First-principles data

Compound; Symmetry; System; Method; Remark; Result; expt.
diindium pentatelluride; C2/m; +2.25% uniaxial deformation along [010]; HSE06+D3(BJ); -; "calculated smallest direct gap 1.418 eV; E_strained − E_unstrained 2.674 meV/atom; uniaxial stress (tension positive) 1.193 GPa"; -
SrLaLiSSe2; Cmcm; -; HISS+SOC; -; calculated smallest direct gap 3.033 eV; -
Zn2Hg2Se3Te; P3m1; -; hybrid DFT (HSE06); -; "calculated smallest direct gap 0.587 eV; direction-averaged hole mass mh (harmonic mean) 0.160 m₀"; -
H5NI2; Imm2; -; r2SCAN+D3(BJ); -; calculated smallest direct gap 4.160 eV; -
Hg2ZnSeTe2; Imm2; 3 GPa; PBEsol0; -; calculated smallest direct gap 1.015 eV; -
stannite-type copper cadmium tin sulphide; -; 6 GPa; hybrid DFT (HSE06); -; calculated smallest direct gap 1.317 eV; Cu2CdSnS4 (stannite, I-42m) at ambient pressure: band gap = 1.24 eV (300 K, direct, average or recommended value)
Ga2Al3N5; Imm2; at 5 GPa; hybrid DFT (HSE06); -; calculated smallest direct gap 4.609 eV; Al0.6Ga0.4N (alloy, wurtzite, P63mc): band gap = 4.72 eV (film, 295 K, optical transmission)
In2Ga3N5; Imm2; -; hybrid DFT (HSE06); -; calculated smallest direct gap 1.584 eV; In2Ga3N5 (alloy, P63mc): band gap = 2.05 eV (film, optical transmission)
C40 chromium disilicide; -; +4.5% strain along [11-20], no Poisson relaxation; MVS; -; calculated smallest direct gap 0.417 eV; unstrained CrSi2 (P6222): smallest direct gap = 0.67 eV (optical absorption)
Pt2SSe; P-4m2; -; hybrid DFT (HSE06); -; calculated smallest direct gap 1.481 eV; -
Sn2SSe3; P-1; -; rev-vdW-DF2; doubtful: the gap is so narrow that the bands may be crossed or inverted; calculated smallest direct gap 0.257 eV; -
AlTlP2; I-42d; -; hybrid DFT (HSE06); -; calculated smallest direct gap 1.727 eV; -
MgHg3SeTe3; R3m; +1.6% biaxial strain in the (0001) plane; hybrid DFT (HSE06); -; "calculated smallest direct gap 0.246 eV; E_strained − E_unstrained 3.949 meV/atom; average in-plane stress (σxx + σyy)/2 (tensile > 0) 1.175 GPa"; -
GaAl2PAs2; I-4m2; +2% uniaxial deformation along [001]; hybrid DFT (HSE06); -; calculated smallest direct gap 2.258 eV; -
SrSbBiO6; P312; +1.5% uniaxial deformation along [11-20]; hybrid DFT (HSE06); -; calculated smallest direct gap 3.368 eV; -
Sr5S4Se; C2/m; -; hybrid DFT (HSE06); -; calculated smallest direct gap 3.624 eV; -
KH2I; Pmmn; -; HSE06+D3; -; calculated smallest direct gap 5.353 eV; -
CsGaS2; C2; -; DFT (r2SCAN); -; calculated smallest direct gap 3.631 eV; -
MgCd2STe2; Cm; -; B3LYP; -; calculated smallest direct gap 2.201 eV; -
sodium metaniobate; P4mm; -; OFR2; -; calculated smallest direct gap 2.644 eV; NaNbO3 (Pbcm): smallest direct gap = 4.45 eV (295 K, spectroscopic ellipsometry)
GaAl2P2Sb; I-4m2; 2 GPa; HSE12; -; calculated smallest direct gap 1.973 eV; -
kesterite CZGeS; I-4; under biaxial strain of +3% in the (110) plane; GLLB-SC; -; calculated smallest direct gap 1.683 eV; unstrained Cu2ZnGeS4 (I-4): band gap = 2.07 eV (300 K, optical transmission)
MgCd3S4; P3m1; -1.5% uniaxial deformation along [0001]; DFT (r2SCAN); -; calculated smallest direct gap 2.029 eV; -
wurtzite indium mononitride; P63mc; under biaxial strain of -1.5% in the (10-10) plane; PBE0; -; calculated smallest direct gap 1.300 eV; unstrained InN (P63mc): band gap = 0.7 eV (approximate)